First-principles data

Calculations on LiAuH₂ [R-3m] with HSE yield a length of lattice vector a of 3.231 Å, a lattice constant c of 14.36 Å, a density of 7.902 g cm⁻³, an average nearest-neighbour interatomic distance of 1.737 Å, a minimum first-shell coordination distance d_min of H of 1.647 Å and a distance from hydrogen to the furthest atom in its first coordination sphere of 1.647 Å. Calculations on V2Pd [P4/nmm] with r²SCAN yield a length of lattice vector a of 2.980 Å, a lattice constant c of 9.328 Å, a density of 8.353 g cm⁻³ and an average nearest-neighbour interatomic distance of 2.569 Å. Calculations on Cs₃AuO [P6₃/mmc] with r²SCAN yield a length of lattice vector a of 7.858 Å, a lattice constant c of 7.067 Å, a density of 5.376 g cm⁻³, an average nearest-neighbour interatomic distance of 3.026 Å and a mean Au–neighbor distance (12 nearest neighbors) of 4.091 Å. As measured, it has a = 7.83 Å (X-ray diffraction). With r²SCAN, we obtain for LiZrRhPb [F-43m] a length of lattice vector a of 6.524 Å, a density of 9.765 g cm⁻³ and an average nearest-neighbour interatomic distance of 2.825 Å. Calculations on coesite (SiO2) [C2/c] (+0.5% biaxial strain in the (010) plane) with r²SCAN yield a length of lattice vector a of 7.184 Å, a length of lattice vector b of 12.37 Å, a lattice constant c of 7.170 Å, a density of 2.881 g cm⁻³, an average nearest-neighbour interatomic distance of 1.612 Å and a minimum first-shell coordination distance d_min of Si of 1.601 Å. Experimentally, SiO2 (coesite, C2/c) has a = 7.143, c = 12.36 Å (296 K, monoclinic setting with gamma = 120 deg, X-ray diffraction, on the paper's own axes). Experimentally, unstrained SiO2 (α tridymite, C2/c) has a density of 2270 kg/m³. Calculations on SrLaSi₄ [I-4m2] with r²SCAN yield a length of lattice vector a of 4.449 Å, a lattice constant c of 13.59 Å, a density of 4.185 g cm⁻³ and an average nearest-neighbour interatomic distance of 2.600 Å. Calculations on Cs₄AuBr₃ [Cmmm] with r²SCAN yield a length of lattice vector a of 10.35 Å, a length of lattice vector b of 14.62 Å, a lattice constant c of 5.162 Å, a density of 4.118 g cm⁻³, an average nearest-neighbour interatomic distance of 3.653 Å and a mean Cs–neighbor distance (6 nearest neighbors) of 3.654 Å. With r²SCAN, we obtain for zinc-blende CdO a length of lattice vector a of 5.094 Å, a density of 6.453 g cm⁻³, an average nearest-neighbour interatomic distance of 2.206 Å and a mean O–neighbor distance (4 nearest neighbors) of 2.206 Å. In experiments on CdO (Fm-3m), the density is 8 g/cm³.